* CoGaS (Pmn21), cell parameters taken from IrGaS: GGA-PBEsol (remark: without LO-TO splitting) highest Γ-point phonon frequency 356 cm⁻¹
* moissanite-6H (SiC), (10-10)-plane biaxial strain: +1%: GGA-PBEsol (remark: without LO-TO splitting) highest Γ-point phonon frequency 912 cm⁻¹; vs expt.: unstrained SiC (3-layer polytype, F-43m): highest zone-centre phonon 795 cm⁻¹ (Raman)
* Cd3ZnS2Te2 (P3m1), at 1.5 GPa: PET-MAD-S 1.6 (machine-learned potential) (remark: without LO-TO splitting) highest Γ-point phonon frequency 311 cm⁻¹
* Ga3AlNAs3 (Amm2): GGA-PBEsol (remark: without LO-TO splitting) highest Γ-point phonon frequency 478 cm⁻¹
* akimotoite (MgSiO3), applied [11-20]–[0001] shear of +2.25%: GGA-PBEsol (remark: without LO-TO splitting) highest Γ-point phonon frequency 784 cm⁻¹; vs expt.: unstrained MgSiO3 (R-3): highest zone-centre phonon 802 cm⁻¹ (powder, 293 K, Raman spectroscopy)
* HfZrIn (P4/nmm), (110)-plane biaxial strain: -2.4%: GGA-PBEsol (remark: without LO-TO splitting) highest Γ-point phonon frequency 212 cm⁻¹
* GaAlN2 (P4/mmm), at 12 GPa: GGA-PBEsol (remark: without LO-TO splitting) highest Γ-point phonon frequency 685 cm⁻¹
* Au2Ga2S3Se (C2), on the lattice of Ag2Ga2S3Se: HISS (remark: without LO-TO splitting) highest Γ-point phonon frequency 365 cm⁻¹
* Cd4S2SeTe (P3m1): PET-OMat-S+D3(BJ) (machine-learned potential) (remark: without LO-TO splitting) highest Γ-point phonon frequency 285 cm⁻¹
* AuSn2Sb (R-3m), (0001)-plane biaxial strain: +3%: HSE (remark: without LO-TO splitting) highest Γ-point phonon frequency 121 cm⁻¹
* Li2TeI6 (P-31m): r2SCAN+D3(BJ) (remark: without LO-TO splitting) highest Γ-point phonon frequency 239 cm⁻¹
* alpha-Co (P63/mmc), under uniaxial strain of +2% in the [1-100] direction: HSE (remark: doubtful: it relaxed to a cell whose proportions differ from the given one's by over 8%; without LO-TO splitting) highest Γ-point phonon frequency 270 cm⁻¹
* Ir2Cu2Ag (C2/m): r²SCAN (remark: without LO-TO splitting) highest Γ-point phonon frequency 225 cm⁻¹
* In4As2PSb (I-4), (001)-plane biaxial strain: +1%: GFN1-xTB (tight binding) (remark: without LO-TO splitting) highest Γ-point phonon frequency 315 cm⁻¹
* HgTe (F-43m), +1% biaxial strain in the (110) plane: GGA-PBEsol (remark: without LO-TO splitting) highest Γ-point phonon frequency 107 cm⁻¹; vs expt.: HgTe (zinc blende, F-43m): highest zone-centre phonon 116 cm⁻¹ (film, 1.5 K, resonant Raman scattering)
* MgBe2Sb2 (P-3m1): GGA-PBEsol (remark: without LO-TO splitting) highest Γ-point phonon frequency 428 cm⁻¹